First-principles data

crystal  space group  system  functional  remark  result  experiment
zinc-blende SiGe  F-43m  (110) surface, 9.8 Å film, hydrogen-capped  WC  -  E_vac − E_VBM 4.49 eV  -
GaAlAs2  P3m1  -  HSE06  -  calculated largest E_g near the Fermi energy 1.686 eV; calculated HOMO-LUMO energy gap ΔE_HL 1.686 eV  -
CuCo2  P2/m  (001)-oriented surface, 6.1 Å thin film  MEAM (force field)  -  specific surface energy 1.51 J/m^2  -
ordered W0.5Mo0.5Ge  P-3m1  (10-10)-oriented surface, 8.2 Å thin film  PBEsol  -  mean distance to the closest neighbouring atom 2.500 angstrom; z_max − z_min of the slab's atomic positions 7.222 angstrom; shortest nearest-neighbor distance 2.457 angstrom  -
β-Ge3N4  P63/m  neutral H interstitial, 28-atom cell, N-rich  SevenNet-0+D3(BJ) (machine-learned potential)  -  formation energy E_f 0.36 eV  -
WS2  P63/mmc  freestanding sheet, 3L  HSE06@PBE  -  E_vac − E_VBM 5.33 eV  WS2 (R3m): ionisation energy 5.74 eV (film, 1 layer)
Nb4CaSrLi4O14  Amm2  -  r2SCAN+rVV10  doubtful: it includes the strain energy of another functional's geometry  mixing enthalpy with respect to Cmcm Li2SrNb2O7 and Cmcm Li2CaNb2O7 2.824 meV per atom  -
HfTa2Nb3N6  Cm  -  PBE  -  average bond length from Nb to its 6 closest atoms 2.255 angstrom; average bond length from Ta to its 6 closest atoms 2.209 angstrom  -
PbTlPS4  Pnma  silicon substitutional on phosphorus (SiP), site fraction 1/4  PBEsol  doubtful  net spin magnetic moment per cell 0.335 μ_B; maximum atom-resolved spin moment 0.068 μ_B  -
tetragonal SnO  -  freestanding sheet, 4L  PBE+D3(BJ)  -  EA 3.96 eV  SnO (P4/nmm): electron affinity 3.8 eV (printed film about 4 nm thick, UPS)
RuFeCoSi  F-43m  (110) surface, 4.0 Å film  LDA  -  specific surface energy 2.46 J/m^2  -
Ca4TeSe3  Pm-3m  -  LDA  -  volume 26.1 Å³ per atom  -